Simulation summary

According to r²SCAN, B1 strontium monoselenide (under 1 GPa pressure) has a volume of 30.3 Å³/atom. Experimentally, SrSe (Fm-3m) at ambient pressure has a volume of 30.23 Å³/atom (diffraction). At the PBEsol level, In4Cu3Ni5 (P3m1) (+2% strain applied along the [0001] axis) shows a volume of 13.8 Å³/atom. At the PET-OMAD-S (machine-learned potential) level, GeSiO4 (P6_3mc) (under 5 GPa pressure) shows a volume of 18.3 Å³/atom. According to PBE, Nb2ZrHfO8 (P-4m2) (-1% equibiaxial strain in (001)) has a volume of 10.9 Å³/atom. At the PBE+D3(BJ) level, ZnCdAsBr (R3m) shows a volume of 28.5 Å³/atom. According to PBEsol, ZnMgO2 (I4_1/amd) (-0.5% strain applied along the [100] axis) has a volume of 9.5 Å³/atom. According to PET-OMat-S (machine-learned potential), PdCo4Fe5 (P4/mmm) has a volume of 12.0 Å³/atom. According to LDA, GeSn2N4 (P21/m) has a volume of 14.7 Å³/atom. According to PBE+D3(BJ), HfTe2 (P-3m1) (+2.4% biaxial strain in the (0001) plane) has a volume of 29.6 Å³/atom. At the r²SCAN level, VTiZr2Si4 (Pmm2) shows a volume of 16.2 Å³/atom. According to LDA, MoW3S4Te4 (Pm) (+2% strain applied along the [010] axis) has a volume of 21.4 Å³/atom. At the PBE level, Ta3Nb4N7 (I4/mmm) (I4/mmm order with 57% unlike pairs) shows a volume of 10.8 Å³/atom. According to r²SCAN, Cd3GaN (Pm-3m) has a volume of 19.4 Å³/atom. According to PBEsol, YScAlN3 (C2/c) has a volume of 11.5 Å³/atom. At the PET-OMat-S (machine-learned potential) level, GaInBi2O6 (P-6m2) (under 3 GPa pressure) shows a volume of 14.5 Å³/atom. According to rev-vdW-DF2, tin dibromide (Pnma) has a volume of 30.5 Å³/atom. At the r²SCAN level, WHfN2 (P-6m2) (+1.5% equibiaxial strain in (0001)) shows a volume of 11.0 Å³/atom. At the PET-OMat-S (machine-learned potential) level, BiRb6As (P4/mmm) (under 1.5 GPa pressure) shows a volume of 39.2 Å³/atom. According to PBE, IrRu (P-3m1) has a volume of 14.2 Å³/atom. According to LDA, MoTa2NbS8 (P-6m2) has a volume of 17.9 Å³/atom. At the PET-OMAD-S (machine-learned potential) level, VNbRu2N4 (Cm) (+2.4% equibiaxial strain in (001)) shows a volume of 9.9 Å³/atom. According to PBE, InAg4 (Ccce) has a volume of 21.1 Å³/atom. According to PBE, zirconium(IV) carbide (R3m) has a volume of 16.3 Å³/atom. As measured, ZrC (Fm-3m) has a volume of 12.98 Å³/atom (298 K, diffraction). According to PBE+D3, Cd4HgTe5 (Imm2) has a volume of 35.0 Å³/atom.